{"compound": "wurtzite InSb", "space_group": "P63mc", "system": "started as Cmc21", "method": "PET-OMAD-S (machine-learned potential)", "lowest Γ-point phonon frequency excluding acoustic modes (imaginary reported as negative) [cm-1]": 33.81}
{"compound": "Ag₃In", "space_group": "Pmm2, #25", "method": "GGA-PBEsol", "density ρ [g cm⁻³]": 10.22, "average nearest-neighbor distance [Å]": 2.876, "cell parameter a [Å]": 3.119, "lattice constant b [Å]": 4.698, "unit cell dimension c [Å]": 4.861, "mean distance between the indium site and the 12 closest atoms [Å]": 2.940}
{"compound": "Heusler YCu₂In", "space_group": "Fm3̄m, #225", "method": "LDA", "atomic volume [Å³ per atom]": 16.8, "experimental value": "volume = 17.98 Å³/atom (diffraction)"}
{"compound": "cubic boron monoarsenide", "space_group": "F4̄3m, #216", "method": "GGA-PBEsol", "remark": "without LO-TO splitting", "highest-frequency Γ mode without LO–TO splitting [cm-1]": 693, "experimental value": "highest zone-centre phonon = 697.7 cm⁻¹ (zinc blende, single crystal, Raman spectroscopy)"}
{"compound": "HfTa₃Al₂C₂", "space_group": "P3m1, #156", "method": "r²SCAN", "compression modulus [GPa]": 192}
{"compound": "Zn₂SSe", "space_group": "P3m1, #156", "method": "GGA-PBEsol", "atomic volume [Å³ per atom]": 20.8}
{"compound": "rock-salt NaBr", "space_group": "Fm-3m", "system": "+1% biaxial strain in the (111) plane", "method": "PBEsol+D3(BJ)", "calculated electronic band gap [eV]": 4.17, "experimental value": "unstrained NaBr (rock-salt, Fm-3m): band gap = 7.5 eV (approximate)"}
{"compound": "hcp zinc metal", "method": "r²SCAN", "product of resistivity and electron mean free path along the c direction [10⁻¹⁶ Ω m²]": 7.560}
{"compound": "antifluorite dirubidium selenide", "system": "(001) in-plane biaxial strain of +1.2%", "method": "GGA-PBEsol", "compression modulus [GPa]": 14}
{"compound": "graphite (carbon)", "space_group": "P6₃/mmc, #194", "method": "optB88-vdW", "atomic volume [Å³ per atom]": 8.8, "experimental value": "volume = 8.82 Å³/atom (diffraction)"}
{"compound": "GaAl₂P₂N", "space_group": "I4̄m2, #119", "method": "GGA-PBEsol", "remark": "without LO-TO splitting", "highest-frequency Γ mode without LO–TO splitting [cm-1]": 507}
{"compound": "hexagonal zinc telluride", "space_group": "P6₃mc, #186", "system": "(0001) in-plane biaxial strain of -1.2%", "method": "HSE06@PBE", "calculated smallest direct gap [eV]": 2.262, "experimental value": "ZnTe (P63mc): band gap = 2.3 eV (nanostructure, micro-photoluminescence of single nanowires at room temperature)"}
{"compound": "cubic trivanadium silicide", "system": "at the lattice parameters of V₃Ge", "method": "LDA", "DOS near E_F (about ±0.2 eV) [states/eV per atom]": 1.550}
{"compound": "vacancy-ordered double perovskite rubidium chloroplatinate", "method": "GGA-PBEsol", "Hill shear modulus [GPa]": 8.03, "isotropic Young's modulus in the Voigt–Reuss–Hill (VRH) scheme [GPa]": 20.24, "elastic constant C11 [GPa]": 22.49, "elastic constant C12 [GPa]": 9.79, "elastic constant C44 [GPa]": 9.40}
{"compound": "AlBP2", "space_group": "P3m1", "system": "-1% biaxial strain in the (11-20) plane", "method": "GGA-PBEsol", "compression modulus [GPa]": 115}
{"compound": "Sr₂ZnN₂", "space_group": "I4/mmm, #139", "method": "PBE+D3(BJ)", "remark": "doubtful", "directionally averaged hole effective mass (harmonic mean) [mₑ]": 0.757}